Simulation summary

As measured, RbZn2BO3Br2 (R32) has an optical gap of 5.79 eV (UV absorption edge). Within HSE06 hybrid DFT, RbZn2BO3Br2 [R32] is found to have a calculated widest gap near the Fermi level of 5.354 eV and a calculated gap between filled and empty levels of 5.354 eV.
Within HSE06 hybrid DFT, As substituting for Bi in SrAuBi [P63/mmc] (1 in 8) is found to have a calculated gap between filled and empty levels of 0.000 eV.
In experiments on Mg0.25Zn0.75O (alloy, wurtzite, P63mc), the band gap is 3.8 eV (film, 300 K, optical absorption). Within HSE06 hybrid DFT, a nitrogen-on-oxygen substitution (N<sub>O</sub>) (site 3 of 4) in orthorhombic MgZn<sub>3</sub>O<sub>4</sub> [Pmc2<sub>1</sub>, no. 26] (1/16 substitution) (remark: doubtful) is found to have a calculated widest gap near the Fermi level of 1.521 eV.
Within HSE06 hybrid DFT, tetragonal Rh<sub>2</sub>NiAl<sub>3</sub> [P4/mmm, no. 123] is found to have a density of states within about 0.2 eV of the Fermi level of 0.296 states/eV per atom.
A selenium-on-nitrogen substitution (Se<sub>N</sub>) (site 3 of 3) in α-P<sub>3</sub>N<sub>5</sub> [C2/c, no. 15] (1/30 substitution) was studied in DFT (PBEsol), where its net spin moment of the cell equals 1 μB and its largest spin moment on one atom equals 0.088 μB.
Within HSE06 hybrid DFT, the (100) surface plane of monoclinic Ca<sub>2</sub>In<sub>2</sub>Bi<sub>3</sub> [C2/m, no. 12] (film 8.1 angstroms in thickness) is found to have a density of states within about 0.2 eV of the Fermi level of 0.608 states/eV per atom.
orthorhombic Hf<sub>4</sub>Cu<sub>4</sub>Ge<sub>2</sub>Si<sub>2</sub>Bi<sub>3</sub>Sb [Fmm2, no. 42] was studied in r2SCAN meta-GGA, where its volume equals 19 Å³/atom.
An antimony-on-germanium substitution (Sb<sub>Ge</sub>) (site 2 of 8) in monoclinic Co<sub>3</sub>Ni<sub>5</sub>Ge<sub>8</sub> [Pm, no. 6] (1/16 substitution) was studied in r2SCAN meta-GGA, where its substitution energy equals 0.4 eV.
Within r2SCAN meta-GGA, orthorhombic TiWB<sub>2</sub> [Pmc2<sub>1</sub>, no. 26] is found to have a density of states within about 0.2 eV of the Fermi level of 0.176 states/eV per atom.
Within r2SCAN meta-GGA, the (010) surface plane of orthorhombic HfSnGe<sub>2</sub>O<sub>8</sub> [Imm2, no. 44] (film 9.9 angstroms in thickness) is found to have an electron affinity of 5.1 eV.
A slab cut parallel to the (110) plane of Ru<sub>2</sub>Rh<sub>2</sub>NiAl<sub>5</sub> (around 8 angstroms thick, outermost ruthenium swapped out for platinum) was studied in vdW-DF3-opt1, where its work function equals 5.1 eV.
Within PET-OMAD-S (machine-learned potential), monoclinic In<sub>5</sub>GaAl<sub>2</sub>N<sub>2</sub>P<sub>6</sub> [Cm, no. 8] is found to have a volume of 21 Å³/atom.
Within r2SCAN meta-GGA, Ta substituting for V (next to 6 Al and 6 V) in V5Al4 [I4/mmm] (1 in 15) is found to have a density of states within about 0.4 eV of the Fermi level of 0.601 states/eV per atom.
Within r2SCAN meta-GGA, monoclinic Ta<sub>2</sub>NbTe<sub>4</sub> [Pm, no. 6] is found to have a density of 8.713 g/cm³, a mean distance to the nearest neighbour of 2.806 Å, a lattice constant a of 10.79 Å, a lattice constant b of 3.645 Å, a lattice constant c of 10.80 Å and a β of the conventional cell of 120.0 °.
tetragonal LaAuAl<sub>6</sub> [P4/mmm, no. 123] was studied in PET-OMAD-S (machine-learned potential), where its volume equals 20 Å³/atom.
Mn substituting for Sn in 2H-SnS2 [P-3m1] (1 in 9) was studied in DFT-LDA, where its net spin moment of the cell equals 3 μB and its largest spin moment on one atom equals 2.949 μB.
A selenium-on-arsenic substitution (Se<sub>As</sub>) (site 3 of 4) in rhombohedral InAl<sub>4</sub>PAs<sub>4</sub> [R3m, no. 160] (1/16 substitution) was studied in HSE06 hybrid DFT, where its substitution energy equals 0.7 eV.
Neutral antisite platinum on the selenium sublattice (Pt<sub>Se</sub>) (site 2 of 3) in trigonal PtSSe [P3m1, no. 156] (36-atom simulation cell, with respect to the elemental phases) was studied in r2SCAN+rVV10, where its defect formation energy equals 1.2 eV.
orthorhombic Mn<sub>3</sub>Fe<sub>6</sub>Pt<sub>2</sub>Pd [Pmm2, no. 25] was studied in r2SCAN meta-GGA, where its density of states within about 0.4 eV of the Fermi level equals 0.605 states/eV per atom, its spin polarisation near the Fermi level equals -51.56 % and its largest spin moment on one atom equals 3.938 μB.
The (11-20) surface plane of trigonal RbSnInCl<sub>6</sub> [P312, no. 149] (film 3.5 angstroms in thickness) was studied in HSE06 hybrid DFT, where its ionization energy equals 7.5 eV.
Within r2SCAN meta-GGA, a lanthanum-on-hafnium substitution (La<sub>Hf</sub>) in cubic Hf<sub>4</sub>Co<sub>7</sub>Ge<sub>6</sub> [Im-3m, no. 229] (1/8 substitution) is found to have a lattice constant a of 7.852 Å, a mean distance from the doped site to its 12 nearest neighbours of 2.891 Å and a change in volume per atom of 2.831 %.
Within DFT-LDA, the (100) surface plane of orthorhombic K<sub>5</sub>H<sub>4</sub>F [Immm, no. 71] (film 7.8 angstroms in thickness) is found to have an electron affinity of 1.1 eV.
Within HISS, orthorhombic Pd<sub>3</sub>Ge [Pnma, no. 62] is found to have a calculated band gap of 0.0 eV.
A neutral iron-site vacancy (V<sub>Fe</sub>) in cubic Sr<sub>2</sub>FeNiO<sub>6</sub> [Fm-3m, no. 225] (supercell size: 40 atoms) was studied in r2SCAN meta-GGA, where its mean outward shift of the defect site's first shell of neighbours equals 0.174 Å and its largest shift of a host atom equals 0.174 Å.